First-principles data

Within DFT (PBE), the (010) surface of TiTaNbMo3 [Cmm2] (4.5 Å film) (remark: doubtful: it includes the strain energy of another functional's geometry) is found to have a surface energy per unit area of 2.53 J m⁻². rhodochrosite (MnCO3) [R-3c] was studied in PBE+U, where its highest spin magnetic moment among all atomic sites equals 4.680 Bohr magnetons. In experiments on it, the ordered moment is 5 μB (calcite, for Mn). ferroelectric LiNbO3 [R3c] was studied in DFT (PBE), where its average volume per atom equals 10.9 Å³/atom. When it is measured, the volume is 10.62 Å³/atom (diffraction). Within HSE06@PBE, the (100) face of Ta2O5 [Pmmn] (d_slab = 7.7 Å) is found to have a valence band maximum below the vacuum level of 7.65 eV. Within DFT (PBE), the (110) face of Ni2AuSn [Fm-3m] (d_slab = 4.4 Å) is found to have a density of electronic states g(E) within roughly 0.2 eV on either side of the Fermi level of 0.674 states/eV per atom. Within DFT (PBEsol), the (100) face of α-CdSO4 (d_slab = 16.3 Å) is found to have a computed E_g of 2.97 eV. Within vdW-DF-cx, a neutral H_i center in cubic perovskite SrTiO3 (40 atoms per supercell, pure elements as reference) (remark: doubtful: it includes the strain energy of another functional's geometry) is found to have an E_form of 3.26 eV. Within DFT (PBE), a film with its surfaces parallel to the (100) planes of ordered Ta0.8Nb0.2C (≈9-Å-thick layer, film plane {211} in the underlying cubic frame, outermost Ta exchanged for W) is found to have a density of electronic states g(E) within roughly 0.2 eV on either side of the Fermi level of 0.415 states/eV per atom. Within DFT (PBE), a neutral N vacancy (site 2 of 3) in Hf5ZrN6 [P-6m2] (48-atom cell) is found to have a mean outward displacement of first-shell atoms from the defect site of 0.029 Å and a maximum host-atom displacement Δr_max of 0.059 Å. Within DFT (PBEsol), ordered Hf0.5Ti0.5O2 [C2] is found to have an average volume per atom of 12.6 Å³/atom. A Sn_Sb center (site 1 of 2) in a sheet of GeSb2S2Te2 (25% Sn substitution) was studied in DFT (LDA) (remark: doubtful), where its workfunction equals 5.06 eV. The (010) face of Nb2Se3 [P21/m] (d_slab = 3.4 Å) was studied in DFT (PBE), where its density of electronic states g(E) within roughly 0.2 eV on either side of the Fermi level equals 1.064 states/eV per atom. A neutral V_S center in rock-salt BaS [Fm-3m] (32-atom host supercell, S-rich regime) was studied in DFT (PBEsol), where its E_form equals 4.37 eV. Within DFT (PBEsol), GaAlN2 [Cm] is found to have a computed largest gap near E_F of 2.841 eV and a computed highest occupied to lowest unoccupied eigenvalue gap of 2.841 eV. Within PET-OMAD-S (machine-learned potential), YAl2Sc4N7 [C2/m] is found to have a G_Hill of 139.8 GPa, a VRH Young's modulus of 339.5 GPa, a Γ-point frequency of the computational cell's topmost phonon branch of 700.6 cm^-1 and a ΔH_mix relative to Y3Sc4N7 (C2/m) and Al3Sc4N7 (C2/m) of 70.34 meV atom⁻¹. Within LDA+U, a neutral F interstitial in Cu2O [Pn-3m] (24-atom cell) (remark: doubtful) is found to have a computed largest gap near E_F of 0.299 eV. Experiment gives undoped Cu2O (Pn-3m) a band gap of 2.1 eV (298 K). The (110) face of ordered Sn0.5Ge0.5 [F-43m] (10.8-Å-thick slab passivated with hydrogen) was studied in DFT (PBEsol), where its surface energy γ relative to the bulk crystal and gas-phase H2 equals 0.434 J m⁻². The (110) face of CsCl-type TaW (d_slab = 9.2 Å) was studied in WC, where its computed E_g equals 0.00 eV. Within optB86b-vdW, a neutral V_K center in K2PdCl4 [P4/mmm] (28-site supercell) is found to have a total spin moment m_s of the cell of 0.999 Bohr magnetons and a highest spin magnetic moment among all atomic sites of 0.134 Bohr magnetons. Within HSE06@PBE, an isolated sheet of ordered GaSe0.5S0.5 [P63mc] (number of layers: 4) is found to have a computed smallest valence-to-conduction band gap at the same k-point of 2.092 eV. Within DFT (PBE), B20 MnSi is found to have an average volume per atom of 11.5 Å³/atom. In experiments on it, the volume is 11.82 Å³/atom (diffraction). The (11-20) surface of In3Al2P5 [R3m] (8.1 Å film) was studied in DFT (PBEsol), where its valence band maximum below the vacuum level equals 5.45 eV. Within rVV10, 1T-TaS2 is found to have an average volume per atom of 20.0 Å³/atom. Experiment gives TaS2 (Fmm2) a volume of 35.06 Å³/atom (diffraction). Nb3AsP2 [Imm2] was studied in DFT (PBE), where its average volume per atom equals 16.6 Å³/atom.